DFT results

compound & space group & system & lab value & theory & remark & calculated smallest direct gap [eV] \\
\hline
NbNaSeS & P6̄m2, no. 187 & - & - & PBE & - & 0.890 \\
CuPS2 & Pnma & - & - & HSE06 & doubtful: the step to a band edge, which was taken from another method's bands, may not hold here & 1.119 \\
Zn₂MgS₃ & P3m1, no. 156 & - & - & PBEsol & - & 2.393 \\
Zn2SSe & P3m1 & - & - & HSE06 & - & 2.456 \\
wurtzite boron nitride & - & - & BN (hexagonal (layered), P63/mmc): smallest direct gap 6.42 eV (film, 300 K, photocurrent excitation spectroscopy) & HSE06@PBE & - & 9.936 \\
ZnSnSe₂ & R3m, no. 160 & - & - & HSE06@PBE & - & 1.010 \\
3R-gallium selenide & - & -2% isotropic strain within the (0001) plane & unstrained GaSe (R3m): band gap 2.1 eV (Photoluminescence) & optB88-vdW & - & 0.960 \\
YNaC₂O₆ & C2, no. 5 & +1.6% strain along the [100] axis, no transverse cell relaxation & - & HSE06@PBE & - & 6.763 \\
GeO₂ (germania) & I4₁/amd, no. 141 & - & GeO2 (rutile, P42/mnm): band gap 4.68 eV & GW (G0W0@PBEsol) & - & 4.600 \\
GeBrI & P3m1, no. 156 & at the lattice parameters of SnBrI & - & rev-vdW-DF2 & - & 2.145 \\
wurtzite aluminum nitride & - & -0.8% isotropic strain within the (0001) plane & unstrained AlN (wurtzite, P63mc): band gap 6.2 eV (300 K, direct) & PBEsol+D3(BJ) & - & 4.385 \\
ordered In₀.₅GaAl₀.₅O₃ & R3, no. 146 & -1% isotropic strain within the (0001) plane & - & PBE0@PBE & - & 4.932 \\
1T-tin diselenide & - & - & smallest direct gap 1.62 eV (CdI2 type, single crystal, 300 K, forbidden direct transitions, optical absorption edge) & HSE06+D3(BJ) & - & 1.566 \\
ordered Ge₀.₂₅Sn₀.₇₅S₀.₇₅Se₁.₂₅ & P3m1, no. 156 & - & - & HSE03 & - & 0.913 \\
ordered Sn₀.₅Si₀.₂₅Ge₀.₂₅O₂ & Immm, no. 71 & - & - & LDA & - & 1.026 \\
ordered AlSe₀.₅S₀.₅ & - & ultrathin sheet, both in-plane lattice constants changed by -1% & - & HSE06@PBE & - & 3.494 \\
YAlO₃ (yttrium orthoaluminate) & Imma, no. 74 & at a pressure of 2 GPa & - & PBEsol & - & 4.343 \\
ordered MgSe₀.₂₅Te₀.₇₅ & P4̄m2, no. 115 & +0.75% isotropic strain within the (100) plane & - & HSE06@PBE & - & 2.909 \\
NaAgH2O2 & Pm & - & - & LAK & - & 2.151 \\
AlNbO₄ (aluminum niobate) & I4₁/a, no. 88 & - & - & HSE06@PBE & - & 5.108 \\
ZrTi3O8 & Cm & +0.8% biaxial strain in the (100) plane & - & GFN1-xTB (tight binding) & - & 2.107 \\
Al₂YN₃ & P3m1, no. 156 & - & - & HSE06@PBE & - & 3.757 \\
PbCd2S3 & Imm2 & - & - & PBEsol & - & 1.832 \\
NbTaO₅ & Pmm2, no. 25 & sheared by +3.38% between the [100] and [001] axes & - & PBE & - & 2.508 \\